formula, space group, system, measured, method, result
VTiZrN₃, #156, -2% biaxial strain parallel to (112̄0), -, DFT-PBEsol, cell parameter a 3.005 Å; unit cell dimension c 7.229 Å; density 6.698 g/cm^3; mean nearest-neighbour (NN) spacing 2.073 Å; smallest first-neighbour distance of titanium 2.058 Å; distance from titanium to the furthest atom in its first coordination sphere 2.132 Å
Ni₈PdPtFe₂, #6, uniaxial [001] strain of -3%, -, DFT-PBE, cell parameter a 5.125 Å; lattice constant b 3.665 Å; unit cell dimension c 7.863 Å; density 10.34 g/cm^3; mean nearest-neighbour (NN) spacing 2.439 Å; smallest first-neighbour distance of platinum 2.515 Å
In₂Pd₉Au, #65, pressure: 6 GPa, -, DFT-PBE, cell parameter a 5.612 Å; lattice constant b 16.82 Å; unit cell dimension c 3.987 Å; density 12.22 g/cm^3; mean nearest-neighbour (NN) spacing 2.800 Å; mean distance d_avg of the 12 nearest atoms from the Pd site 2.810 Å
HfTaC2, Cm, -3% biaxial strain in the (001) plane, "unstrained Ta0.5Hf0.5C (alloy, rock salt, Fm-3m): density 13.6 g/cm³ (X-ray diffraction)", DFT-r2SCAN, cell parameter a 9.863 Å; lattice constant b 4.396 Å; unit cell dimension c 6.516 Å; density 14.22 g/cm^3; mean nearest-neighbour (NN) spacing 2.198 Å; smallest first-neighbour distance of hafnium 2.198 Å
CdInGaO4, Imma, -0.75% biaxial strain in the (100) plane, -, DFT-PBE, cell parameter a 6.328 Å; lattice constant b 6.450 Å; unit cell dimension c 8.983 Å; density 6.539 g/cm^3; mean nearest-neighbour (NN) spacing 2.082 Å; smallest first-neighbour distance of cadmium 2.189 Å
Cu₂FeSnSe₄ (CFTSe), #42, -1.6% biaxial strain parallel to (100), "unstrained Cu2FeSnSe4 (tetragonal, I-42m): density 5.59 g/cm³ (X-ray density)", DFT-PBE, cell parameter a 8.261 Å; lattice constant b 8.025 Å; unit cell dimension c 11.17 Å; density 5.540 g/cm^3; mean nearest-neighbour (NN) spacing 2.434 Å; smallest first-neighbour distance of selenium 2.397 Å
Zn₃Cd₃MgO₇, #8, uniaxial [001] strain of -1.6%, -, DFT-PBE, cell parameter a 14.93 Å; lattice constant b 3.415 Å; unit cell dimension c 8.270 Å; density 5.653 g/cm^3; mean nearest-neighbour (NN) spacing 2.053 Å; smallest first-neighbour distance of zinc 1.985 Å
alpha-lead(II) fluoride, #62, -, "a = 6.447, b = 3.902, c = 7.651 Å (cotunnite (alpha), powder, 300 K, Pnma setting, x-ray diffraction, on the paper's own axes), density 8.44 g/cm³ (orthorhombic, 298 K)", DFT-PBEsol, cell parameter a 6.408 Å; lattice constant b 3.864 Å; unit cell dimension c 7.664 Å; density 8.583 g/cm^3; mean nearest-neighbour (NN) spacing 2.425 Å; smallest first-neighbour distance of lead 2.412 Å
SnTiSSe₃, -, 2D sheet, -, DFT-PBE, cell parameter a 3.642 Å; lattice constant b 6.589 Å; mean nearest-neighbour (NN) spacing 2.546 Å; vertical distance between the top and bottom atoms 3.122 Å; smallest first-neighbour distance of tin 2.652 Å; distance from tin to the furthest atom in its first coordination sphere 2.859 Å
CuPt-type In₀.₅Ga₀.₅As, -, -, -, DFT-PBEsol, cell parameter a 4.155 Å; unit cell dimension c 20.43 Å; density 5.454 g/cm^3; mean nearest-neighbour (NN) spacing 2.499 Å; smallest first-neighbour distance of arsenic 2.447 Å; distance from arsenic to the furthest atom in its first coordination sphere 2.634 Å
NbTaK₂O₆, #25, -, -, DFT-PBEsol, cell parameter a 3.981 Å; lattice constant b 5.654 Å; unit cell dimension c 5.659 Å; density 5.841 g/cm^3; mean nearest-neighbour (NN) spacing 2.110 Å
ordered W₀.₇₅Mo₀.₂₅O₃, #38, -, -, DFT-PBEsol, cell parameter a 5.321 Å; lattice constant b 10.64 Å; unit cell dimension c 7.874 Å; density 6.255 g/cm^3; mean nearest-neighbour (NN) spacing 1.826 Å; smallest first-neighbour distance of oxygen 1.734 Å
AlGa₂InO₆, #146, uniaxial [0001] strain of +1.5%, -, DFT-PBEsol, cell parameter a 5.049 Å; unit cell dimension c 13.78 Å; density 6.178 g/cm^3; mean nearest-neighbour (NN) spacing 1.934 Å; smallest first-neighbour distance of gallium 1.946 Å; distance from gallium to the furthest atom in its first coordination sphere 2.116 Å
Sn₃HfS₇Se, #156, -, -, PBE+D3(BJ), cell parameter a 3.670 Å; unit cell dimension c 23.33 Å; density 5.115 g/cm^3; mean nearest-neighbour (NN) spacing 2.584 Å; smallest first-neighbour distance of tin 2.582 Å; distance from tin to the furthest atom in its first coordination sphere 2.681 Å
ordered Ta₀.₅Nb₀.₅O₂, #65, pressure: 9 GPa, -, DFT-PBEsol, cell parameter a 6.901 Å; lattice constant b 6.909 Å; unit cell dimension c 2.840 Å; density 8.286 g/cm^3; mean nearest-neighbour (NN) spacing 1.985 Å; smallest first-neighbour distance of oxygen 1.978 Å
SnO2, P6222, at 6 GPa, "SnO2 (cassiterite, P42/mnm) at ambient pressure: density 7 g/cm³ (synthetic)", DFT-PBE, cell parameter a 5.262 Å; unit cell dimension c 7.307 Å; density 4.284 g/cm^3; mean nearest-neighbour (NN) spacing 1.936 Å; minimum nearest-neighbour distance for Sn 1.936 Å
wurtzite aluminum antimonide, #186, -, AlSb (F-43m): density 4.26 g/cm³ (300 K), DFT-PBE, cell parameter a 4.395 Å; unit cell dimension c 7.232 Å; density 4.083 g/cm^3; mean nearest-neighbour (NN) spacing 2.696 Å
2H-silver gallium oxide, -, -1.2% biaxial strain parallel to (0001), -, DFT-PBE, cell parameter a 3.002 Å; unit cell dimension c 12.58 Å; density 7.091 g/cm^3; mean nearest-neighbour (NN) spacing 2.040 Å; smallest first-neighbour distance of silver 2.117 Å; distance from silver to the furthest atom in its first coordination sphere 2.117 Å
Ru₂TaTi, #123, pressure: 8 GPa, -, DFT-PBEsol, cell parameter a 3.042 Å; unit cell dimension c 6.192 Å; density 12.49 g/cm^3; mean nearest-neighbour (NN) spacing 2.632 Å; smallest first-neighbour distance of ruthenium 2.613 Å; distance from ruthenium to the furthest atom in its first coordination sphere 3.225 Å
Cu₉Ru₃V₄, #187, -, -, DFT-PBE, cell parameter a 5.362 Å; unit cell dimension c 8.413 Å
CrFeB2, I41md, -, -, DFT-PBE, cell parameter a 2.930 Å; unit cell dimension c 15.36 Å; density 6.524 g/cm^3; mean nearest-neighbour (NN) spacing 1.973 Å; smallest first-neighbour distance of iron 2.148 Å; distance from iron to the furthest atom in its first coordination sphere 2.226 Å
AlNiNa₂F₇ weberite, -, -, "a = 7.07, b = 10.04, c = 7.31 Å (powder, on the paper's own axes)", PBE+U, cell parameter a 7.147 Å; lattice constant b 10.16 Å; unit cell dimension c 7.429 Å
GaIn₅As₂P₄, #1, uniaxial [010] strain of -2%, -, DFT-PBEsol, cell parameter a 6.822 Å; lattice constant b 7.030 Å; unit cell dimension c 7.181 Å; density 5.069 g/cm^3; mean nearest-neighbour (NN) spacing 2.472 Å; smallest first-neighbour distance of phosphorus 2.355 Å
AgInSeTe, I212121, -1.6% biaxial strain in the (001) plane, -, DFT-PBE, cell parameter a 6.249 Å; lattice constant b 6.325 Å; unit cell dimension c 12.79 Å; density 5.638 g/cm^3; mean nearest-neighbour (NN) spacing 2.702 Å; smallest first-neighbour distance of tellurium 2.788 Å